Simulation summary

[DFT-r2SCAN] Ba2YB2O6Cl (space group P21/m, #11): mean atomic volume = 16.0 Å^3/atom
[DFT-r2SCAN] Co2HoGe2 (space group I4/mmm, #139): D_calc = 9.10 g/cm³, energy relative to the most stable decomposition products = -65 meV/atom, density of states at the Fermi energy = 0.48 per eV per atom
[DFT-r2SCAN] SnGeO4 (space group P21/c, #14), neutral O-site vacancy (VO): net magnetic moment of the vacancy supercell relative to the pristine supercell = 0.00 Bohr magnetons
[DFT-r2SCAN] Sc15ErSr16O40 (space group Cm, #8) (remark: 4f moments left out): magnetization M = 0.00 μB/atom
[DFT-PBEsol] Nb5Te4 (space group I4/m, #87): magnetization M = 0.00 μB/atom
[DFT-PBEsol] Y2TiN3 (space group Immm): Wulff-averaged surface energy = 1.06 J/m2, equilibrium morphology flatness = 1.007, particle elongation (Gibbs–Wulff construction) = 1.04, sphericity of the Wulff shape = 0.82, nanoparticle formation energy (size 5 nm) = -1.615 eV atom⁻¹
[RPBE] Al3Co3Si (space group R-3m, #166), (10-11) face: adsorption energy of atomic hydrogen at the GGA-RPBE level = -0.53 eV, E_ads of CO (RPBE) = -1.62 eV, RPBE ΔΔE_ads (H − CO) = 1.09 eV
[DFT-r2SCAN] InScN2 (space group Pna21, #33): G-modulus = 48 GPa, Young modulus = 129 GPa
[DFT-r2SCAN] GaTaO4 (space group Pnc2): bulk modulus = 215 GPa
[r2SCAN+rVV10] cubic potassium tantalate, spin-unpolarized: mean atomic volume = 12.6 Å^3/atom; vs experimental value: KTaO3 (Pm-3m): volume = 12.69 Å³/atom (298 K, diffraction)
[DFT-r2SCAN] Th2Rh6H (space group Fm-3m): G-modulus = 77 GPa, Young modulus = 203 GPa
[DFT-r2SCAN] D019 Mn3Ga (space group P63/mmc): G-modulus = 61 GPa, Young modulus = 148 GPa
[DFT-r2SCAN] Ga4Co2Mn (space group Immm, #71): formation energy = -0.11 eV atom⁻¹
[DFT-r2SCAN] yttrium scandate (YScO3) (space group Ibca, #73): D_calc = 4.51 g/cm³, energy relative to the most stable decomposition products = 38 meV/atom, E_coh = 7.16 eV atom⁻¹; vs experimental value: YScO3 (perovskite, Pnma): density = 4.931 g/cm³ (from unit-cell volume)
[DFT-r2SCAN] CuCd2InS4 (space group I-42m), neutral Cu vacancy: net magnetic moment of the vacancy supercell relative to the pristine supercell = 0.00 Bohr magnetons
[RPBE] BiIn4Te3 (space group I4/mmm), (100) surface (remark: relaxed again to a volume 9% larger than its try's): E_ads of CO (RPBE) = -0.01 eV, E_ads of COOH (RPBE) = 0.40 eV, E_ads(CO) − E_ads(COOH) (RPBE) = -0.42 eV
[r2SCAN+rVV10] RbCrV2O7 (space group P2/c), (010) surface: semilocal IP = 4.12 eV, semi-local DFT electron affinity (EA) = 2.81 eV
[DFT-HSE06] SrB2S4 (space group R-3, #148): calculated VBM–CBM gap = 3.84 eV
[r2SCAN+rVV10] BiScS3 (space group R3c): magnetization M = 0.00 μB/atom
[r2SCAN+U+rVV10] SnTiO4 (space group I41md, #109), spin-unpolarized: calculated Eg (direct) = 2.38 eV
[DFT-r2SCAN] Ga4SiC4 (space group P63mc, #186): bulk modulus = 159 GPa
[r2SCAN, against HSE06's band edges] Sc11Nb3O24 (space group P1), V on Sc's site: defect donor level below the conduction band edge = 1.91 eV, acceptor charge transition level referenced to the VBM = 4.06 eV, deepest defect level measured from the nearest band edge = 2.25 eV
[DFT-r2SCAN] TiCu2Te3 (space group C2/m, #12), (40-1) face: surface energy = 0.22 J/m2
[r2SCAN+rVV10] AlMgCa2 (space group Fm-3m, #225): D_calc = 1.98 g/cm³, energy relative to the most stable decomposition products = 32 meV/atom, E_coh = 2.67 eV atom⁻¹, density of states at the Fermi energy = 0.48 per eV per atom